Calculated properties

As measured, C (Fd-3m) has a volume of 5.67 Å³/atom (diffraction).
Task: estimate the r2SCAN+D4 result for C (space group R-3m).
Answer: mean atomic volume 9.0 Å³ per atom

Task: estimate the r²SCAN result for CaPdIn₅ (space group #123).
Answer: mean atomic volume 23.8 Å³ per atom

Task: estimate the r²SCAN result for Zr₂F (space group #136) (no spin).
Answer: mean atomic volume 17.5 Å³ per atom

In experiments on GaN (P63mc), the volume is 11.52 Å³/atom (diffraction).
Q: What does r2SCAN+rVV10 give for zinc-blende gallium nitride (no spin)?
A: The mean atomic volume is 11.3 Å³ per atom.

Q: What does r²SCAN give for pyrochlore thulium stannate?
A: The mean atomic volume is 12.4 Å³ per atom.

Q: What does HSE give for pyrochlore lanthanum hafnate (space group #227)?
A: The mean atomic volume is 14.2 Å³ per atom.

Q: What does HSE give for Cs2PtAs2 (space group Cmcm)?
A: The mean atomic volume is 34.9 Å³ per atom.

Q: What does r²SCAN give for ZrAgCd (space group #194)?
A: The mean atomic volume is 20.0 Å³ per atom.

Task: estimate the HSEsol result for Al2GeTe (space group I-42d).
Answer: mean atomic volume 26.2 Å³ per atom

Q: What does HSE give for MgZnTeS (space group #156)?
A: The mean atomic volume is 26.0 Å³ per atom.

Measurements on Na4Ge2Te5 (P-1) find a volume of 31.18 Å³/atom (diffraction).
Q: What does r2SCAN+rVV10 give for Na4Ge2Te5 (space group P-1)?
A: The mean atomic volume is 30.4 Å³ per atom.

As measured, ZrPt (Pm-3m) has a volume of 18.13 Å³/atom (diffraction).
Task: estimate the r²SCAN result for ZrPt (space group Cmcm).
Answer: mean atomic volume 19.1 Å³ per atom